Simulation summary

MoMn3Ge2C2 (space group P3m1)
functional: GGA-PBEsol
average volume per atom: 11 Å^3/atom

silica (space group P6₃22, hexagonal), +0.8% uniaxial strain along [0001]
functional: non-SCC DFTB (tight binding)
average volume per atom: 15 Å^3/atom
lab value: unstrained SiO2 (P3221): volume = 12.56 Å³/atom (diffraction)

KCuC₂ (space group P4₂/mmc, tetragonal)
functional: r²SCAN
average volume per atom: 23 Å^3/atom
lab value: volume = 22.92 Å³/atom (diffraction)

W₂NiPt (space group Pmmm, orthorhombic)
functional: GGA-PBEsol
average volume per atom: 14 Å^3/atom

Sn₃TeSe₅ (space group P3m1, trigonal)
functional: HSE06+D3(BJ)
average volume per atom: 25 Å^3/atom

SrAg2Te2 (space group P-3m1)
functional: GGA-PBEsol
average volume per atom: 28 Å^3/atom

ordered PbSe₀.₅Te₀.₅ (space group R3̄m, rhombohedral)
functional: LDA
average volume per atom: 29 Å^3/atom

ZrTaGa (space group P4/nmm, tetragonal)
functional: SevenNet-l3i5 (machine-learned potential)
average volume per atom: 19 Å^3/atom